First-principles data

compound	space group	system	theory	remark	result	lab value
D03-ordered Fe3Al	-	+3.6% biaxial strain in the (111) plane	PET-OMat-S (machine-learned potential)	-	lowest optical phonon at the zone centre (negative if imaginary) 167.1 cm⁻¹	-
La2OS2	Ibam	-	TM	-	formation energy -2.80 eV per atom	-
Ca2PbI6	C2/m	-	r²SCAN+rVV10	-	volume 41.3 Å³ per atom	-
Zr3Cu2	I4/mmm	at 4 GPa	DFT-PBEsol	-	volume 17.3 Å³ per atom	-
LaTaO4	I41/a	+2.4% biaxial strain in the (001) plane	DFT (LDA)	-	theoretical smallest direct gap 4.625 eV	-
ordered Mg0.25Cd0.25Hg0.5S	P3m1	-	PET-OMAD-S+D3(BJ) (machine-learned potential)	-	formation energy -0.66 eV per atom	-
WZn2Ga	P4/mmm	-	HSE12s+SOC	without LO-TO splitting	highest zone-center phonon 228 cm⁻¹	-
LiCuAl2Te4	I-4	-	DFT (LDA)	-	formation energy -0.49 eV per atom	-
CaZr2Ru2	I4/mmm	-	DFT-HSE06	-	theoretical band gap 0.00 eV	-
CsSbTe2	R-3m	-	DFT-HSE06	-	theoretical band gap 1.10 eV	-
MgZn5SSe5	Pm	-	DFT (LDA)	-	volume 22.2 Å³ per atom	-
ordered Ga0.25In0.75As	P-3m1	+4.5% shear strain between [1-100] and [0001]	DFT-PBEsol	-	theoretical band gap 0.00 eV	unstrained Ga0.25In0.75As (alloy, F-43m): band gap = 0.57 eV (12 K, band-to-band photoluminescence peak)
ordered Mg0.75Hg0.25S	Cmmm	-	DFT-HSE06	-	lattice constant a 7.474 Å; lattice constant b 10.60 Å; lattice constant c 3.743 Å; density 4.498 g/cm³; mean distance to the nearest neighbour 2.614 Å; shortest distance from Mg to its first shell of neighbours 2.580 Å	-
MgVO2	C2/m	-	PBEsol+DMFT	-	largest lasting moment of a d shell in the paramagnet 2.884 μB; largest instantaneous moment of a d shell 2.963 μB	-
Mg2SeBr2	P-3m1	-	r²SCAN+D4	-	volume 24.2 Å³ per atom	-
SrGa2S2Se2	Cccm	-	DFT-PBEsol	-	bulk modulus 36 GPa	-